KBaFeO₃ (Cmce); r2SCAN+U; volume 17.9 Å³/atom; vs experimental value: volume = 17.81 Å³/atom (diffraction)